Calculated properties

PBEsol gives MnPt₇ [R3̄m, no. 166] a formation enthalpy of -0.16 eV per atom. HSE06 predicts that Ba₂MgCd₄Al₃ [P4̄m2, no. 115] (remark: doubtful: it includes the strain energy of another functional's geometry) has a formation enthalpy of -0.22 eV per atom. PBEsol gives RbVBr₆ [F4̄3m, no. 216] a formation enthalpy of -1.08 eV per atom. r2SCAN predicts that Zr₂Ti₂Ge₃ [C2/m, no. 12] has a formation enthalpy of -0.43 eV per atom. HSE06 gives RhAu5 [C2/m] a formation enthalpy of 0.09 eV per atom. N12 gives Hf₄TiW [Amm2, no. 38] a formation enthalpy of 0.08 eV per atom. LDA predicts that Hf₃Cr₂C₂N₃ [I4mm, no. 107] (remark: doubtful: it includes the strain energy of another functional's geometry) has a formation enthalpy of -1.24 eV per atom. MACE-MPA-0 (machine-learned potential) gives Fe₄CoSn₄ [I4/m, no. 87] a formation enthalpy of 0.10 eV per atom. HSE06 predicts that YPdAs₂ [P4/nmm, no. 129] has a formation enthalpy of -1.03 eV per atom. r2SCAN+D4 gives BaLaNO [Pca21] (remark: doubtful: it includes the strain energy of another functional's geometry) a formation enthalpy of -2.19 eV per atom. r2SCAN+SOC predicts that Sc₆Bi₂SbS₃ [C2/m, no. 12] (remark: doubtful: it includes the strain energy of another functional's geometry) has a formation enthalpy of -1.47 eV per atom. SCAN+rVV10 gives C₃H₃BrN₂O₃ [P2₁/m, no. 11] (remark: doubtful: it includes the strain energy of another functional's geometry) a formation enthalpy of -0.13 eV per atom. HSE06 gives D022 VPt3 [I4/mmm] a formation enthalpy of -0.62 eV per atom. As measured, it has a formation enthalpy of -110 kJ/mol (direct synthesis calorimetry at 1473 K). r2SCAN predicts that ordered NiPdGe₀.₅Si₀.₅ [P4/mmm, no. 123] (remark: doubtful: it includes the strain energy of another functional's geometry) has a formation enthalpy of -0.37 eV per atom. PBEsol gives ordered Zn₀.₅Cd₀.₅S₀.₂₅Se₀.₇₅ [P4̄2₁m, no. 113] a formation enthalpy of -0.63 eV per atom. PBEsol predicts that VFe5 [Cmmm] (remark: doubtful) has a formation enthalpy of -0.10 eV per atom. HSE06 predicts that ordered Hg₀.₂Cd₀.₈S [I4̄, no. 82] has a formation enthalpy of -0.64 eV per atom. HSE06 predicts that Fe₃PdPtNi₇ [Pmmm, no. 47] has a formation enthalpy of -0.28 eV per atom. HSE06 predicts that MgZnSn [P6₃/mmc, no. 194] has a formation enthalpy of -0.02 eV per atom. PBE+U predicts that RbK2FeF6 [P21/c] has a formation enthalpy of -2.95 eV per atom. HSE06 predicts that CsVCl₆ [F4̄3m, no. 216] (remark: doubtful: it includes the strain energy of another functional's geometry) has a formation enthalpy of -1.32 eV per atom. r2SCAN+D3(BJ) predicts that Ca₆SO₂Cl₆ [P3̄1m, no. 162] has a formation enthalpy of -2.77 eV per atom. PBEsol gives PdInCl6 [P-1] a formation enthalpy of -0.71 eV per atom. PBEsol predicts that Ag₂AlFeCl₆I₂ [P1, no. 1] (in the ferromagnetic phase) has a formation enthalpy of -0.84 eV per atom.